Computed values

[r²SCAN+rVV10] Cs₂PtZn in P3̄m1: calculated density = 5.93 g/cc, formation energy with respect to competing phases = 162 meV/atom, cohesive energy of the solid = 2.49 eV atom⁻¹, DOS at E_F = 0.31 per eV per atom
[HSE06] Mg2Sn3O8 in P63mc: magnetic moment = 0.00 Bohr magnetons per atom
[r²SCAN+rVV10] Li3As4O12 in P-1: magnetic moment = 0.00 Bohr magnetons per atom
[r²SCAN+rVV10] InO₄P in P2₁/c: magnetic moment = 0.00 Bohr magnetons per atom
[r2SCAN] C₆Mo₇N₂Nb₂O₂ in P6₃/mmc: calculated density = 8.07 g/cc, formation energy with respect to competing phases = 66 meV/atom, cohesive energy of the solid = 6.66 eV atom⁻¹, DOS at E_F = 0.26 per eV per atom
[r2SCAN] GaInRh₂(110) surface in P4/mmm: E_surf = 1.47 J m⁻²
[r2SCAN] AlCaCoO₅Sr in P2₁2₁2₁: atomic volume = 12.5 Å^3/atom
[r²SCANh] AuBiO₂ in Cmcm: calculated min. direct gap = 1.20 eV, calculated density = 10.16 g/cc
[r2SCAN] LiIr2Sn2Ge2 in Cmce: elastic shear modulus = 44 GPa, modulus of elasticity = 120 GPa
[r2SCAN] Ta₅Zn(110) surface in Cmmm (remark: on the first side of (110), with the saddle 0.85 eV below the gas): E_a(H₂O(g) dissociative adsorption, r2SCAN) = 0.00 eV
[HSE06] X1-Lu₂O₅Si: calculated bandgap energy = 6.35 eV; vs experiment: Lu2O5Si (C2/c): optical gap = 6.6 eV (8 K)
[the study of adsorption in BEEF-vdW (on RPBE's structures)] HHf₂Te(001) surface in P4/nmm, slab: large: Bayesian error estimate σ for the adsorption energy of hydrogen (BEEF-vdW) = 0.16 eV, Bayesian error estimate σ for the adsorption energy of sulfur (BEEF-vdW) = 0.13 eV, BEEF-vdW ensemble uncertainty in the adsorption energy difference between H and S = 0.16 eV